DFT results

Within r2SCAN+SOC, TaNb$_3$Au$_8$ (Immm, orthorhombic) (remark: doubtful: it includes the strain energy of another functional's geometry) is found to have a formation energy of -0.19 eV/atom.

Within DFT-r2SCAN, In4AlP4Sb (R3m) (-0.5% uniaxial strain along [0001]) is found to have an energy relative to the unstrained cell of 0.240 meV/atom and a uniaxial stress, positive in tension of -0.564 GPa.

Within PET-MAD-S 1.6 (machine-learned potential), LaZrAgN (Cmcm) (-2% biaxial strain in the (100) plane) is found to have a volume of 19.3 Å³/atom.

Ta$_6$WPd (I4/mmm, tetragonal) was studied in SevenNet-0 (machine-learned potential), where its bulk modulus equals 218 GPa.

Within DFT-r2SCAN, TaSi (Cmmm, orthorhombic) is found to have a volume of 15.6 Å³/atom.

Within DFT-r2SCAN, SrYAgSe3 (Cmcm) (+0.5% biaxial strain in the (100) plane) is found to have a volume of 26.0 Å³/atom.

Within DFT-HSE06, monoclinic NiWO$_4$ (uniaxial [010] strain of +3%) is found to have a volume of 10.9 Å³/atom. In experiments on unstrained NiWO4 (P2/c), the volume is 10.65 Å³/atom (diffraction).

K$_4$HF$_3$ (Pm$\bar{3}$m, cubic) was studied in DFT-PBEsol, where its electron effective mass equals 0.92 m_e.

Within DFT-r2SCAN, PdPtSi$_2$ (Pmc2$_1$, orthorhombic) is found to have a density of states within about 0.2 eV of the Fermi level of 0.232 states/eV per atom, a shear modulus (Hill average) of 75.60 GPa, a Young's modulus (Hill average) of 198.3 GPa, a Poisson's ratio (Hill average) of 0.312, a longitudinal speed of sound in a polycrystal of 5.270 km/s and a transverse speed of sound in a polycrystal of 2.757 km/s.

Within r2SCAN+SOC, MgAg5 (C2/m) is found to have a calculated band gap of 0.00 eV.

Within PET-OMAD-S (machine-learned potential), Sb2O2Se (Immm) (at 2 GPa) is found to have a volume of 19.9 Å³/atom.

HgSe (P6$_3$/mmc, hexagonal) was studied in DFT-r2SCAN, where its formation energy equals -0.15 eV/atom. Measurements on HgSe (α, F-43m) find a formation enthalpy of -60 kJ/mol (298.15 K, third-law evaluation, gas flow vapour pressure).

Within DFT-PBEsol, FePb (P6/mmm, hexagonal) (120° magnetically ordered state) is found to have a mean distance to the nearest neighbour of 2.716 Å.

V$_4$W (I4/m, tetragonal) was studied in WC, where its volume equals 13.6 Å³/atom.

Li$_3$NbS$_2$Se$_2$ (Cmm2, orthorhombic) (biaxially strained by +1.6% in the (100) plane, cell otherwise fixed) was studied in DFT-HSE06 (remark: doubtful), where its hole mass (harmonic mean over directions) equals 1.839 m_e.

Within AM05, RuAl$_4$Ni$_5$ (P3m1, trigonal) (constrained to the RuCo$_4$Ni$_5$ lattice) is found to have a density of states within about 0.2 eV of the Fermi level of 0.998 states/eV per atom, a spin polarisation near the Fermi level of -40.64 % and a largest spin moment on one atom of 0.557 μB.

VCoGe (P6$_3$mc, hexagonal) was studied in DFT-HSE06, where its calculated band gap equals 0.00 eV.

Ca$_2$La$_2$CuAgO$_8$ (Amm2, orthorhombic) was studied in BEEF-vdW (remark: doubtful: it includes the strain energy of another functional's geometry), where its formation energy equals -2.14 eV/atom.

Li$_6$Ba$_4$TaNbN$_8$ (C2, monoclinic) was studied in DFT-PBEsol, where its lattice constant a equals 11.20 Å, its lattice constant b equals 5.585 Å, its lattice constant c equals 10.95 Å, its density equals 5.420 g/cm³, its mean distance to the nearest neighbour equals 2.145 Å and its β of the conventional cell equals 119.1 °.

Within TM, TaNbRu4Co2 (Pmm2) is found to have a density of states within about 0.2 eV of the Fermi level of 1.086 states/eV per atom.

Au7Pd2In2 (C2/m) was studied in rev-vdW-DF2, where its density of states within about 0.4 eV of the Fermi level equals 0.395 states/eV per atom.

Within MACE-MPA-0 (machine-learned potential), Sc6AgTeSe (P-62m) is found to have a formation energy of -0.63 eV/atom.

Fe$_{14}$CoPt (I4/mmm, tetragonal) was studied in PBEsol+DMFT, where its largest lasting moment of a d shell in the paramagnet equals 1.972 μB and its largest instantaneous moment of a d shell equals 2.439 μB.

Within DFT-HSE06, Sn$_4$GeTe$_5$ (I4, tetragonal) (biaxially strained by +3% in the (001) plane, cell otherwise fixed) is found to have a calculated smallest direct gap of 0.879 eV.

Within optPBE-vdW, HfSe$_2$ (P6$_3$/mmc, hexagonal) is found to have a volume of 26.4 Å³/atom.

InGa3P2Sb2 (I-4m2) was studied in WC (remark: doubtful: it includes the strain energy of another functional's geometry), where its energy relative to the Cmm2 order equals 12.40 meV/atom.

Lu3Fe2Co6Ni (R-3m) (on the lattice of Y3Fe2Co6Ni) was studied in DFT-r2SCAN, where its mean distance to the nearest neighbour equals 2.557 Å and its mean distance from the Lu site to its first shell of neighbours equals 3.071 Å.

LaCuO2 (P63/mmc) was studied in DFT-r2SCAN (remark: doubtful), where its hole mass (harmonic mean over directions) equals 2.095 m_e.

Within r2SCAN+D3(BJ), SbCl$_5$ (P2$_1$/c, monoclinic) (under an applied pressure of 2 GPa) (remark: without LO-TO splitting) is found to have a highest zone-center phonon of 398 cm-1.

Within DFT-PBEsol, Y$_3$C$_2$ (R$\bar{3}$m, rhombohedral) (under an applied pressure of 0.5 GPa) is found to have a calculated band gap of 0.00 eV.

MgAg2MnO4 (P2/m) (-2.25% biaxial strain in the (001) plane) was studied in mBJ, where its largest spin moment on one atom equals 2.572 μB.

BaAg$_2$SnSi (I4mm, tetragonal) was studied in PET-OMat-S (machine-learned potential), where its bulk modulus equals 52 GPa.